Calculations on C4GeSi5 in R3m, No. 160 with PET-OMat-S (machine-learned potential) yield a lowest optical-branch frequency at the BZ center (negative for an imaginary mode) of 41.44 1/cm.

Calculations on BaFe2HfO6 in P4/mmm, No. 123 with DFT (PBE) yield an a-axis lattice constant of 3.823 Å, a unit-cell parameter c of 7.604 Å, a density of 7.821 g cm⁻³ and an average distance from each atom to its closest neighbor of 2.041 Å.

Calculations on C2GeSi in I-42d, No. 122 with MS2 (remark: doubtful: it includes the strain energy of another functional's geometry) yield an enthalpy of formation of 0.07 eV/atom.

With optB88-vdW, we obtain for Ta3CN2 in C2/m (+1% uniaxial strain along [100]) a density of states N(E) averaged over approximately E_F ± 0.4 eV of 0.361 states/eV per atom.

Calculations on tantalum(V) oxide (Ta2O5) in Cmmm, No. 65 ((001) biaxial strain, ε = +4.5%) with DFT (PBE) (remark: doubtful) yield a m_e* of 0.43 m₀.

With DFT (PBE), we obtain for γ-CuTi in P4/nmm, No. 129 an a-axis lattice constant of 3.128 Å, a unit-cell parameter c of 5.921 Å, a density of 6.388 g cm⁻³, an average distance from each atom to its closest neighbor of 2.609 Å, a minimum distance from Ti to its nearest neighbors of 2.644 Å and a maximum first-shell Ti–neighbour separation r_max of 3.157 Å. Experiment gives it a = 3.107, c = 5.919 Å (γ, B11). Experiment gives CuTi (amorphous) a density of 6.25 g/cm³.

Calculations on tin dibromide (SnBr2) in Pnma, No. 62 with DFT-LDA (remark: doubtful) yield a m_h* (harmonic average over directions) of 1.799 m₀.

With PET-MAD-S 1.6 (machine-learned potential), we obtain for MgO2Zn in Pmc2_1, No. 26 (ε_[100] = -0.8%, uniaxial) (remark: without LO-TO splitting) a highest phonon wavenumber at q = 0 (without LO–TO splitting) of 560 1/cm.

With PBE+D3(BJ), we obtain for Sb4S2TeSeI4 in Pm (+2.4% shear strain between [010] and [100]) an average distance from each atom to its closest neighbor of 2.785 Å, a minimum distance from S to its nearest neighbors of 2.498 Å and a maximum first-shell S–neighbour separation r_max of 2.730 Å.

Calculations on NbMoN2 in P-3m1 with DFT (PBEsol) yield a density of states N(E) averaged over approximately E_F ± 0.4 eV of 0.420 states/eV per atom.

Calculations on BaGaGeH in P3m1, No. 156 with DFT (PBE) (remark: doubtful) yield an average distance from each atom to its closest neighbor of 2.170 Å, a minimum distance from Ga to its nearest neighbors of 1.750 Å and a maximum first-shell Ga–neighbour separation r_max of 1.750 Å.

Calculations on AlAuGa in F-43m, No. 216 ((001) biaxial strain, ε = +1.5%) with DFT (PBEsol) yield an average volume per atom of 18.4 A^3/atom.

With vdW-DF, we obtain for NbRuN2 in P-6 a density of states N(E) averaged over approximately E_F ± 0.4 eV of 0.627 states/eV per atom.

Calculations on dhcp copper with DFT (PBE) yield an average volume per atom of 12.0 A^3/atom. As measured, Cu (Fm-3m) has a volume of 11.79 Å³/atom (293 K, diffraction).

With PET-OMAD-S (machine-learned potential), we obtain for TiAl in P3m1 an enthalpy of formation of -0.11 eV/atom. When TiAl (P4/mmm) is measured, the formation enthalpy is -75 kJ/mol, or -0.39 eV/atom.

With optB88-vdW, we obtain for Hg8PdV3 in P4/mmm, No. 123 a DOS spin polarization near E_F of 34.70 % and a largest atomic spin magnetic moment of 3.030 Bohr magnetons.

Calculations on HfN8Si5 in I-4, No. 82 with GFN1-xTB (tight binding) yield a G_VRH of 66.24 GPa, a Hill-averaged Young's modulus of 177.9 GPa, a single-crystal elastic constant C11 of 252.6 GPa, a single-crystal elastic constant C12 of 170.4 GPa and a single-crystal elastic constant C13 of 152.8 GPa.

Calculations on InN2Sc in P3m1, No. 156 with r2SCAN meta-GGA yield a lowest optical-branch frequency at the BZ center (negative for an imaginary mode) of 80.03 1/cm and a ⟨ε_∞⟩ of 6.532.

With DFT (PBE), we obtain for CsCl-type LaHg in Pm-3m a density of states N(E) averaged over approximately E_F ± 0.2 eV of 1.466 states/eV per atom, an average band velocity magnitude at E_F of 3.142 10⁵ m/s, a G_VRH of 15.76 GPa, a Hill-averaged Young's modulus of 42.79 GPa, a single-crystal elastic constant C11 of 61.00 GPa and a single-crystal elastic constant C12 of 44.76 GPa.

Calculations on cubic strontium ferrate(IV) with DFT (PBEsol) yield a single-crystal elastic constant C44 of 110.3 GPa, a largest atomic spin magnetic moment of 2.780 Bohr magnetons, a polycrystalline Poisson's ratio ν (Hill average) of 0.248, a polycrystalline longitudinal sound velocity of 7.241 km/s, a transverse acoustic velocity v_T in polycrystalline form of 4.190 km/s and a θ_D from elastic constants of 623.9 K. As measured, it has an ordered moment of 2.7 μB (perovskite, for Fe, 77 K, helical spin structure).

With r2SCAN meta-GGA, we obtain for CdSeTe2Zn2 in Cm, No. 8 an average volume per atom of 28.5 A^3/atom.

Calculations on Ga3N2As in P3m1 with WC yield a density of states N(E) averaged over approximately E_F ± 0.2 eV of 0.129 states/eV per atom.

With DFT (PBEsol), we obtain for O8TiV2W in P2/m, No. 10 (at p = 2 GPa) a density of states N(E) averaged over approximately E_F ± 0.4 eV of 0.452 states/eV per atom, a DOS spin polarization near E_F of 78.39 % and a largest atomic spin magnetic moment of 1.560 Bohr magnetons.

With DFT (PBEsol), we obtain for AlN4Sc3 in P4/mmm, No. 123 (ε_[110] = -2.4%, uniaxial) an average volume per atom of 10.4 A^3/atom.

With GFN1-xTB (tight binding), we obtain for Al4P3Sb in P-43m, No. 215 (lattice fixed to that of Al4AsP3) a polycrystalline longitudinal sound velocity of 6.229 km/s, a transverse acoustic velocity v_T in polycrystalline form of 3.147 km/s and a θ_D from elastic constants of 378.2 K.

Calculations on Ge4S7Se in R3m, No. 160 (lattice fixed to that of Sn4S7Se) with HSE06 hybrid DFT yield a calculated energy band gap of 1.00 eV.

With AM05, we obtain for a sheet of InSe (+1% biaxial strain in its plane) (remark: without LO-TO splitting) a highest phonon wavenumber at q = 0 (without LO–TO splitting) of 224 1/cm.

Calculations on Ag7AuInSn in Pm, No. 6 with r2SCAN meta-GGA yield an enthalpy of formation of 0.05 eV/atom.

With DFT (PBEsol), we obtain for ZrGeO4 in I-4m2 (at 2 GPa) a low-frequency dielectric constant of 12.8.

With r²SCAN+rVV10, we obtain for AgAu7Ni5Sb3 in Amm2, No. 38 (remark: doubtful: it includes the strain energy of another functional's geometry) an enthalpy of formation of 0.15 eV/atom.

Calculations on BiSbSeTe2 in P2_1/m, No. 11 with SevenNet-0+D3(BJ) (machine-learned potential) yield an enthalpy of formation of -0.25 eV/atom.

With PW91, we obtain for delta-Pd2Al3 in P-3m1 a density of states N(E) averaged over approximately E_F ± 0.2 eV of 0.243 states/eV per atom.